Calculated properties

compound	space group	system	theory	calculated lowest direct band-gap energy E_dir [eV]	expt.
clinopyroxene MgGeO₃	-	P = 1.5 GPa	PBEsol+D3(BJ)	2.611	MgGeO3 (Pbca) at ambient pressure: optical gap = 5.68 eV (polycrystal, 295 K, diffuse reflectance)
TeSe5	C2	+1.5% biaxial strain in the (010) plane	HSE06@PBE	0.742	-
monoclinic InAlN₂	Cm	-	optB88-vdW	1.274	Al0.5In0.5N (alloy, wurtzite, P63mc): optical gap = 2.56 eV (film, sputtered on sapphire, degenerate n-type 10^20-10^21 cm-3, Burstein-Moss shifted)
monoclinic SnGe₃S₄	Pm	-	HSE06@PBE	1.844	Ge0.75Sn0.25S (Pnma): smallest direct gap = 1.43 eV (nanostructure, diffuse reflectance)
trigonal Ga₄SeS₃	P3m1	biaxial ε∥ = -1.6%, (0001) plane	LDA	1.747	-
Cd3HgO4	C2/m	-	PBE+D3	0.577	-
c-ZrO₂	-	-	PBEsol	3.665	ZrO2 (monoclinic, P21/c): smallest direct gap = 5.3 eV (electron energy loss spectroscopy)
cubic GeTe	Fm3̄m	-	PW91	0.196	-
monoclinic AgCu₇O₄	P2/m	-	mBJ	0.851	-
Ga2AlAs3	Imm2	+4.5% biaxial strain in the (001) plane	HSE06@PBE	0.911	-
β-Si3N4	P63/m	-	HSE06@PBE	6.047	Si3N4 (cubic spinel, Fd-3m): band gap = 4.8 eV (powder, soft X-ray absorption and emission spectroscopy)
monoclinic Ge₂CO₆	C2	-	HSEsol	5.728	-
InAl3O6	R3	-	PBEsol	3.720	-
MgZnO2	P3m1	-1% biaxial strain in the (10-10) plane	PBE0@PBE	4.963	MgZnO2 (alloy, P63mc): band gap = 4.5 eV (film)
trigonal B₃NP₂	P3m1	-	HSE06	1.995	-
hexagonal GaN	P6̄m2	-	rev-vdW-DF2	1.591	GaN (P63mc): band gap = 3.39 eV (300 K)